Computed values

* monoclinic rubidium polyphosphate (P2_1/c, monoclinic): PBE volume 17.6 Å³ per atom [measured: volume = 16.50 Å³/atom (diffraction)]
* tetragonal cerium platinum silicide CePtSi2 (P4/nmm, tetragonal): r2SCAN volume 20.2 Å³ per atom [measured: CePtSi2 (Cmcm): volume = 18.99 Å³/atom (diffraction)]